First-principles data

GGA-PBEsol gives HgCaRb2F6 (space group Fm-3m) a calculated density of 4.827 g/cm³, a mean nearest-neighbor separation of 2.406 Å, a lattice parameter along the a axis of 8.976 Å and a mean distance d_avg of the 6 nearest atoms from the Ca site of 2.204 Å. r²SCAN predicts that Ru3HfN4 (space group C2/m) has a calculated density of 10.82 g/cm³, a mean nearest-neighbor separation of 2.126 Å, a lattice parameter along the a axis of 11.78 Å, a lattice constant b of 3.105 Å, a lattice parameter c of 4.953 Å and a conventional unit-cell parameter β of 114.4 °. GGA-PBEsol gives Zn2KCsSb2 (space group P-3m1) a calculated density of 4.599 g/cm³, a mean nearest-neighbor separation of 3.008 Å, a lattice parameter along the a axis of 4.519 Å, a lattice parameter c of 11.15 Å and a mean distance d_avg of the 3 nearest atoms from the Sb site of 2.609 Å. r²SCAN gives CdCrO6I (space group P-31m) a calculated density of 5.682 g/cm³, a mean nearest-neighbor separation of 2.012 Å, a lattice parameter along the a axis of 5.225 Å and a lattice parameter c of 9.573 Å. r²SCAN predicts that SnIr7 (space group Fm-3m) has a calculated density of 20.45 g/cm³, a mean nearest-neighbor separation of 2.760 Å, a lattice parameter along the a axis of 7.806 Å and a mean distance d_avg of the 12 nearest atoms from the Sn site of 2.760 Å. HSE gives K2RbCs3P2 (space group P3m1) a calculated density of 3.123 g/cm³, a mean nearest-neighbor separation of 3.538 Å, a lattice parameter along the a axis of 5.827 Å, a lattice parameter c of 11.29 Å and a mean distance d_avg of the 11 nearest atoms from the P site of 3.703 Å. r²SCAN predicts that Ag7Ge (space group Fm-3m) (under biaxial strain of +1% in the (001) plane) has a calculated density of 9.868 g/cm³, a mean nearest-neighbor separation of 2.898 Å, a shortest bond length from Ge to its first coordination sphere of 2.898 Å, a maximum first-shell bond length around germanium of 2.933 Å and a strain component in the direction normal to (001) of -1.448 %. HSE predicts that B1 CaO (uniaxially strained by -1.2% along [110]) has a calculated density of 3.395 g/cm³, a mean nearest-neighbor separation of 2.388 Å, a shortest bond length from Ca to its first coordination sphere of 2.388 Å, a maximum first-shell bond length around calcium of 2.405 Å and a mean ε_trans of 0.260 %. When unstrained CaO (lime, cubic, Fm-3m) is measured, the density is 3.3 g/cm³. r²SCAN gives ZnRh2Hf2 (space group Immm) a calculated density of 12.11 g/cm³, a mean nearest-neighbor separation of 2.596 Å, a lattice parameter along the a axis of 4.189 Å, a lattice constant b of 5.546 Å and a mean distance d_avg of the 10 nearest atoms from the Rh site of 2.751 Å. r²SCAN gives Ti2MgN (space group C2/m) a calculated density of 3.812 g/cm³, a mean nearest-neighbor separation of 2.304 Å, a lattice parameter along the a axis of 5.216 Å, a lattice constant b of 3.079 Å, a lattice parameter c of 7.583 Å and a conventional unit-cell parameter β of 106.5 °. r2SCAN+rVV10 predicts that TaTiSe4 (space group C2/m) has a calculated density of 6.787 g/cm³, a mean nearest-neighbor separation of 2.567 Å, a lattice parameter along the a axis of 13.81 Å, a lattice constant b of 3.520 Å, a lattice parameter c of 6.110 Å and a conventional unit-cell parameter β of 116.2 °. r²SCAN gives Bi2Pb7 (space group P-31m) (under biaxial strain of -0.8% in the (0001) plane) a calculated density of 11.09 g/cm³ and a strain component in the direction normal to (0001) of 0.656 %. r²SCAN gives NiZr6Ge2 (space group P-62m) a calculated density of 7.037 g/cm³, a mean nearest-neighbor separation of 2.766 Å, a lattice parameter along the a axis of 7.546 Å, a lattice parameter c of 3.595 Å and a mean distance d_avg of the 9 nearest atoms from the Ge site of 2.896 Å. GGA-PBEsol predicts that Pd2Co3 (space group P-3m1) has a calculated density of 10.59 g/cm³, a mean nearest-neighbor separation of 2.483 Å, a lattice parameter along the a axis of 2.599 Å, a lattice parameter c of 20.89 Å and a mean distance d_avg of the 12 nearest atoms from the Pd site of 2.678 Å. GGA-PBEsol gives FeCo3Ag (space group Cmcm) a calculated density of 9.541 g/cm³, a mean nearest-neighbor separation of 2.470 Å, a lattice parameter along the a axis of 3.702 Å, a lattice constant b of 17.32 Å, a lattice parameter c of 3.696 Å and a mean distance d_avg of the 12 nearest atoms from the Co site of 2.545 Å. rVV10 predicts that MoHgO4 (space group I4_1/a) has a calculated density of 7.401 g/cm³, a mean nearest-neighbor separation of 1.914 Å, a lattice parameter along the a axis of 5.312 Å, a lattice parameter c of 11.46 Å and a mean distance d_avg of the 4 nearest atoms from the Hg site of 2.469 Å. GGA-PBEsol gives VTlF6 (space group R-3) a calculated density of 4.356 g/cm³, a mean nearest-neighbor separation of 1.911 Å, a lattice parameter along the a axis of 5.576 Å, a lattice parameter c of 15.69 Å and a mean distance d_avg of the 6 nearest atoms from the V site of 1.785 Å. As measured, it has a = 7.53 Å (powder XRD). GGA-PBEsol gives MgZn3SeTe3 (space group R3m) a calculated density of 5.130 g/cm³, a mean nearest-neighbor separation of 2.577 Å, a lattice parameter along the a axis of 4.277 Å, a lattice parameter c of 41.81 Å and a mean distance d_avg of the 4 nearest atoms from the Zn site of 2.610 Å. r²SCAN predicts that AlGa4In3P8 (space group Pm) has a calculated density of 4.188 g/cm³, a mean nearest-neighbor separation of 2.394 Å, a lattice parameter along the a axis of 6.546 Å, a lattice constant b of 3.960 Å, a lattice parameter c of 13.74 Å and a conventional unit-cell parameter β of 90.03 °. HSE gives Hg4PbSe5 (space group I-4m2) a calculated density of 7.408 g/cm³, a mean nearest-neighbor separation of 2.712 Å, a lattice parameter along the a axis of 4.440 Å, a lattice parameter c of 31.94 Å and a mean distance d_avg of the 4 nearest atoms from the Se site of 2.738 Å. r²SCAN predicts that Ga8W (space group I4/mmm) has a calculated density of 8.324 g/cm³, a mean nearest-neighbor separation of 2.742 Å, a lattice parameter along the a axis of 9.022 Å, a lattice parameter c of 3.635 Å and a mean distance d_avg of the 12 nearest atoms from the Ga site of 2.877 Å. r²SCAN gives InMn4BaO7 (space group F-43m) a calculated density of 5.286 g/cm³, a mean nearest-neighbor separation of 2.087 Å, a lattice parameter along the a axis of 9.019 Å and a mean distance d_avg of the 4 nearest atoms from the Mn site of 1.977 Å. rev-vdW-DF2 gives Mo2NbSe4Te2 (space group P3m1) a calculated density of 6.839 g/cm³, a mean nearest-neighbor separation of 2.628 Å, a lattice parameter along the a axis of 3.423 Å, a lattice parameter c of 20.48 Å and a mean distance d_avg of the 6 nearest atoms from the Nb site of 2.602 Å. r²SCAN gives Mo5Ga2C3 (space group R-3m) a calculated density of 8.543 g/cm³, a mean nearest-neighbor separation of 2.242 Å, a lattice parameter along the a axis of 3.065 Å, a lattice parameter c of 46.96 Å and a mean first-shell distance ⟨R⟩ for the Mo site of 2.136 Å. r²SCAN gives ordered Mg0.5Cd0.5Se (space group P3m1) a calculated density of 4.440 g/cm³, a mean nearest-neighbor separation of 2.596 Å, a lattice parameter along the a axis of 4.279 Å, a lattice parameter c of 6.950 Å and a shortest interatomic distance involving Cd of 2.645 Å. rev-vdW-DF2 gives P2S3 (space group Pnma) a calculated density of 2.629 g/cm³, a mean nearest-neighbor separation of 2.163 Å, a lattice parameter along the a axis of 10.81 Å, a lattice constant b of 3.368 Å, a lattice parameter c of 10.98 Å and a mean first-shell distance ⟨R⟩ for the P site of 2.335 Å. r²SCAN predicts that ordered CuS0.8Te0.2 (space group I-4) has a calculated density of 5.139 g/cm³, a mean nearest-neighbor separation of 2.263 Å, a lattice parameter along the a axis of 8.381 Å, a lattice parameter c of 5.277 Å and a mean distance d_avg of the 4 nearest atoms from the Cu site of 2.299 Å. r²SCAN predicts that Ga3Cu2Mg2 (space group C2/m) has a calculated density of 5.693 g/cm³, a mean nearest-neighbor separation of 2.510 Å, a lattice parameter along the a axis of 9.440 Å, a lattice constant b of 4.031 Å, a lattice parameter c of 6.566 Å and a conventional unit-cell parameter β of 116.0 °. HSE gives Ga2In2B4AsP7 (space group P1) (17% unlike-species pairs, P1 ordering) a calculated density of 4.362 g/cm³, a mean nearest-neighbor separation of 2.102 Å, a lattice parameter along the a axis of 6.171 Å, a lattice constant b of 7.125 Å and a lattice parameter c of 7.358 Å. HSE gives CsMg2Cd2As3 (space group P4mm) a calculated density of 4.731 g/cm³, a mean nearest-neighbor separation of 2.832 Å, a lattice parameter along the a axis of 4.513 Å, a lattice parameter c of 10.88 Å and a shortest interatomic distance involving Cd of 2.698 Å. r2SCAN+rVV10 gives TiSn2Se3Te3 (space group Cm) a calculated density of 5.890 g/cm³, a mean nearest-neighbor separation of 2.700 Å, a lattice parameter along the a axis of 14.63 Å, a lattice constant b of 3.834 Å, a lattice parameter c of 9.393 Å and a mean distance d_avg of the 6 nearest atoms from the Sn site of 2.803 Å. r²SCAN gives Ag (space group Im-3m) (+2.4% uniaxial strain along [001]) a calculated density of 10.32 g/cm³, a mean nearest-neighbor separation of 2.826 Å, a shortest bond length from Ag to its first coordination sphere of 2.826 Å, a maximum first-shell bond length around silver of 2.826 Å and a mean ε_trans of -1.417 %. Experimentally, unstrained Ag (cubic close-packed, Fm-3m) has a density of 10.5 g/cm³.